{"compound": "K2NiWO2(PO4)2", "space_group": "P4_12_12", "method": "r2SCAN+U", "volume [Å³/atom]": 14}
{"compound": "EuSbF8", "space_group": "P2_1/m", "method": "r2SCAN", "volume [Å³/atom]": 14}
{"compound": "SrMg4In", "space_group": "Pmma", "method": "r2SCAN", "volume [Å³/atom]": 27}
{"compound": "YIrP", "space_group": "P6_3/mmc", "method": "r2SCAN", "volume [Å³/atom]": 19}
{"compound": "Y2ScZn6", "space_group": "P6/mmm", "method": "r2SCAN", "volume [Å³/atom]": 19}
{"compound": "Sn3TeSe2", "space_group": "P-3m1", "method": "r2SCAN+rVV10", "volume [Å³/atom]": 28}
{"compound": "Pu6P5Cl", "space_group": "C2/m", "method": "r2SCAN", "volume [Å³/atom]": 24}
{"compound": "Mg2Hg2RuO6", "space_group": "C2/m", "method": "r2SCAN", "volume [Å³/atom]": 14}
{"compound": "La2PtCuGe4", "space_group": "Amm2", "method": "r2SCAN", "volume [Å³/atom]": 21}
{"compound": "La3Rh2Zn2Si4", "space_group": "Immm", "method": "r2SCAN", "volume [Å³/atom]": 20}
{"compound": "Cu2NpCl6", "space_group": "P21/c", "method": "r2SCAN+rVV10", "volume [Å³/atom]": 24}
{"compound": "CuUBr6", "space_group": "C2", "method": "r2SCAN+U+rVV10", "volume [Å³/atom]": 31}
{"compound": "La8IrCu2", "space_group": "C2/m", "method": "r2SCAN", "volume [Å³/atom]": 32}
{"compound": "Ca3AuSn2", "space_group": "P4/mmm", "method": "r2SCAN", "volume [Å³/atom]": 26}
{"compound": "La3Pt2Ge4", "space_group": "C2/m", "method": "r2SCAN", "volume [Å³/atom]": 23}
{"compound": "Na5BaBr7", "space_group": "Cmcm", "method": "r2SCAN+rVV10", "volume [Å³/atom]": 28}
{"compound": "Ba3Fe2ScO9", "space_group": "P-3m1", "method": "r2SCAN+U", "volume [Å³/atom]": 13}
{"compound": "Ca4PdCu", "space_group": "C2/c", "method": "r2SCAN", "volume [Å³/atom]": 29}
{"compound": "ScAgSn2", "space_group": "P4/mmm", "method": "r2SCAN", "volume [Å³/atom]": 22}
{"compound": "KNaFe2Br6", "space_group": "C2/c", "method": "r2SCAN+U+rVV10", "volume [Å³/atom]": 30}
{"compound": "Na2In2B2P4O16(OH)2", "space_group": "P2_1/c", "method": "r2SCAN", "volume [Å³/atom]": 11, "experiment": "volume 11.17 Å³/atom (diffraction)"}
{"compound": "lead hydroxide", "space_group": "Cm", "method": "r2SCAN", "volume [Å³/atom]": 12}
{"compound": "NbInSb", "space_group": "Fddd", "method": "r2SCAN", "volume [Å³/atom]": 22}
{"compound": "BaNiPdSb2", "space_group": "I-4m2", "method": "r2SCAN", "volume [Å³/atom]": 24}
{"compound": "silver hexaselenohypodiphosphate", "space_group": "P2_12_12_1", "method": "r2SCAN", "volume [Å³/atom]": 23, "experiment": "volume 22.54 Å³/atom (diffraction)"}
{"compound": "MoMnIrGe", "space_group": "F-43m", "method": "r2SCAN", "volume [Å³/atom]": 14}
{"compound": "Y4MnOSe6", "space_group": "P63mc", "method": "r2SCAN", "volume [Å³/atom]": 22}
{"compound": "NiAu7Zn4", "space_group": "P-1", "method": "r2SCAN", "volume [Å³/atom]": 16}
{"compound": "PbZn(SO4)2", "space_group": "R-3", "method": "r2SCAN", "volume [Å³/atom]": 12}
{"compound": "K4Ni3F10", "space_group": "I4/mmm", "method": "r2SCAN+U", "volume [Å³/atom]": 14}
{"compound": "BaAu5In", "space_group": "I-4m2", "method": "r2SCAN", "volume [Å³/atom]": 22}
{"compound": "Ti4CuAl3", "space_group": "Pmma", "method": "r2SCAN", "volume [Å³/atom]": 16}